C6H22Cl4N2Sn (P-1): theory against experiment

Volume: calculated: r2SCAN+rVV10 10.24 Å³/atom; PET-MAD-S 1.6+D3(BJ) (machine-learned potential) 10.31 Å³/atom; rVV10 10.39 Å³/atom; r2SCAN+D3(BJ) 10.32 Å³/atom | lab: 10.92 Å³/atom (297 K, diffraction)